DFT results

## Pb$_{2}$ZrTiO$_{6}$ (Pmm2), -1.2% equibiaxial strain in (010)
PBE results
calculated smallest direct gap: 2.432 eV

## PbSi$_{5}$C$_{6}$ (P3m1)
GFN1-xTB (tight binding) results
remark: without LO-TO splitting
highest zone-center phonon: 881 cm-1

## TaMoIr$_{3}$Co$_{3}$ (Pm)
MACE-MPA-0 (machine-learned potential) results
volume: 13 Å³/atom

## ZrSiC$_{2}$ (P6$_{3}$mc)
PBE results
remark: doubtful
lattice constant c: 11.30 Å

## RuOS (Pmn2$_{1}$), +0.8% equibiaxial strain in (001)
PBEsol results
volume: 12 Å³/atom

## Ti2SeS (Imm2)
LDA (VWN) results
density of states within about 0.2 eV of the Fermi level: 0.220 states/eV per atom
mean Fermi velocity: 2.369 10⁵ m/s

## LuTe (Fm-3m), on the lattice of LaTe
PBEsol results
remark: without LO-TO splitting
highest zone-center phonon: 91 cm-1

## Ba$_{2}$TiNbO$_{6}$ (P4/mmm)
PBE results
volume: 14 Å³/atom

## MnP-type NiSi (Pnma), under an applied pressure of 4.5 GPa
SevenNet-l3i5 (machine-learned potential) results
volume: 12 Å³/atom
observed: NiSi (Pnma) at ambient pressure: volume = 12.15 Å³/atom (diffraction)

## AgCuAl$_{2}$ (P-6m2), -1.5% equibiaxial strain in (0001)
PBE results
density of states within about 0.2 eV of the Fermi level: 0.228 states/eV per atom
mean in-plane stress, positive in tension: -3.283 GPa

## Hf$_{3}$NbO$_{8}$ (Pm-3m), under an applied pressure of 4.5 GPa
PBE+SOC results
remark: doubtful: the average over energy may be far from the value at the Fermi level itself, and can even change the other way
density of states within about 0.4 eV of the Fermi level: 0.327 states/eV per atom

## Cs$_{2}$TaNbO$_{6}$ (P4/mmm)
LDA results
bulk modulus: 202 GPa

## GaAs (P63/mmc)
WC results
remark: doubtful: it includes the strain energy of another functional's geometry
energy relative to the zinc blende structure: 296.2 meV/atom

## KMnAs (P4/nmm)
PET-OMat-S (machine-learned potential) results
bulk modulus: 7 GPa

## In$_{2}$GaAlO$_{6}$ (P-6m2), under an applied pressure of 4 GPa
r2SCAN results
volume: 11 Å³/atom

## ordered Cd$_{0.5}$Zn$_{2.5}$P$_{2}$ (P-42m)
LDA results
formation energy: 0.1 eV/atom

## GeSi2N4 (Cc)
PET-OMat-S (machine-learned potential) results
volume: 10 Å³/atom

## YSc$_{2}$N$_{3}$ (P-3m1)
r2SCAN results
elastic Debye temperature: 776.9 K

## CoRhAl$_{2}$ (P4/mmm)
PBEsol results
density of states within about 0.2 eV of the Fermi level: 0.390 states/eV per atom
mean Fermi velocity: 3.346 10⁵ m/s
spin polarisation near the Fermi level: 15.53 %
largest spin moment on one atom: 0.171 μB

## MgAl2 (Cmmm)
r²SCAN+D3(BJ) results
remark: doubtful: it includes the strain energy of another functional's geometry
energy relative to the I4/mmm order: -9.245 meV/atom

## SnTe (Pnma)
rVV10 results
bulk modulus: 24 GPa
observed: SnTe (cubic, Fm-3m): bulk modulus = 44.7 GPa (single crystal, 150 K, from single-crystal elastic constants)

## HfSiO4 (Fmmm), -1.6% uniaxial strain along [010]
r2SCAN results
energy relative to the unstrained cell: 1.135 meV/atom
uniaxial stress, positive in tension: -0.866 GPa

## Hg$_{4}$TeSe$_{2}$S (P-42m)
PBEsol results
formation energy: -0.2 eV/atom

## AuCo4GaS8 (F-43m)
PET-OMat-S (machine-learned potential) results
lowest optical phonon at the zone centre (negative if imaginary): 79.53 cm⁻¹